germanium-IV by DFT (LDA) => atomic volume 20.4 Å3/atom; vs expt.: Ge (Fd-3m): volume = 22.63 Å³/atom (diffraction)
fcc copper by DFT-PBEsol => atomic volume 11.3 Å3/atom; vs expt.: volume = 11.83 Å³/atom (diffraction)
Al6As3Sb2P (Cm) by PBE+D4 => atomic volume 24.4 Å3/atom
In$_{2}$PAs (Cm, no. 8) by DFT-r2SCAN => atomic volume 27.1 Å3/atom
Al$_{6}$Ga$_{2}$PAs$_{7}$ (Cm, no. 8) by MACE-MPA-0 (machine-learned potential) => atomic volume 23.1 Å3/atom
1T-SnSSe by r2SCAN+D3(BJ) => atomic volume 24.6 Å3/atom
CrB-type calcium monosilicide (Cmcm, no. 63) by PBE+D3(BJ) => atomic volume 23.2 Å3/atom; vs expt.: volume = 24.22 Å³/atom (diffraction)
Sc$_{4}$AlN$_{5}$ (scandium aluminum nitride) (C2/m, no. 12) by DFT-PBEsol => atomic volume 10.7 Å3/atom
Ti$_{3}$Ge$_{2}$Si$_{4}$ (C222, no. 21) by DFT-PBE => atomic volume 14.8 Å3/atom
In2SiGeO7 (Imma) by SevenNet-0+D3(BJ) (machine-learned potential) => atomic volume 10.3 Å3/atom
KNa$_{3}$Ba$_{2}$Sn$_{2}$O$_{8}$ (P1, no. 1) by PBE+D3(BJ) => atomic volume 16.1 Å3/atom
Nb$_{3}$CN$_{2}$ (P$\bar{6}$m2, no. 187) by SevenNet-l3i5 (machine-learned potential) => atomic volume 11.4 Å3/atom
Mg$_{2}$GeSnN$_{4}$ (Pc, no. 7) by DFT-PBE => atomic volume 13.2 Å3/atom
Mg$_{2}$SnPBr$_{3}$ (P4/mmm, no. 123) by DFT-r2SCAN => atomic volume 25.6 Å3/atom
Na2Li2InVO6 (Cm) by DFT-PBEsol => atomic volume 14.4 Å3/atom
Ga$_{5}$P$_{2}$As$_{3}$ (Imm2, no. 44) by DFT-r2SCAN => atomic volume 21.7 Å3/atom
TaNbCN (Cm, no. 8) by DFT-PBE => atomic volume 11.2 Å3/atom
calcium stannate (Pnma, no. 62) by rigid-ion Morse (force field) => atomic volume 12.3 Å3/atom; vs expt.: volume = 12.42 Å³/atom (diffraction)
Sn$_{3}$S$_{2}$Se$_{4}$ (C2/m, no. 12) by PBE+D3(BJ) => atomic volume 24.5 Å3/atom
Pt-Zn-Sn compound PtZnSn$_{2}$ (P$\bar{3}$m1, no. 164) by DFT-PBE => atomic volume 21.8 Å3/atom
CaMn2P2 (P-3m1) by DFT-PBEsol => atomic volume 16.1 Å3/atom
Ti$_{3}$MoN$_{2}$ (titanium molybdenum nitride) (Imm2, no. 44) by DFT-PBEsol => atomic volume 12.2 Å3/atom
InSc$_{2}$N$_{3}$ (indium scandium nitride) (Immm, no. 71) by DFT-PBEsol => atomic volume 11.7 Å3/atom
Ba$_{3}$Zr$_{2}$SnO$_{9}$ (barium zirconium tin oxide) (Cmmm, no. 65) by MACE-MPA-0 (machine-learned potential) => atomic volume 15.2 Å3/atom
FeI2 (P-3m1) by rev-vdW-DF2 => atomic volume 30.4 Å3/atom
HfTaNbC$_{3}$ (hafnium tantalum niobium carbide) (Imm2, no. 44) by DFT-PBEsol => atomic volume 11.3 Å3/atom
gold (Im$\bar{3}$m, no. 229) by DFT-PBE => atomic volume 18.0 Å3/atom; vs expt.: Au (Fm-3m): volume = 16.96 Å³/atom (diffraction)
silver subfluoride (P$\bar{3}$m1, no. 164) by PBE+D4 => atomic volume 15.0 Å3/atom; vs expt.: volume = 14.56 Å³/atom (diffraction)
AlGa$_{3}$N$_{4}$ (aluminum gallium nitride) (P$\bar{4}$3m, no. 215) by DFT-PBEsol => atomic volume 11.1 Å3/atom
MnWO4 (P2/c) by DFT-PBEsol => atomic volume 11.2 Å3/atom; vs expt.: volume = 11.53 Å³/atom (diffraction)
TiSiCSn (P3m1, no. 156) by DFT-PBE => atomic volume 18.3 Å3/atom
AlGaMgS$_{4}$ (aluminum gallium magnesium sulfide) (R3m, no. 160) by SevenNet-l3i5+D3(BJ) (machine-learned potential) => atomic volume 20.0 Å3/atom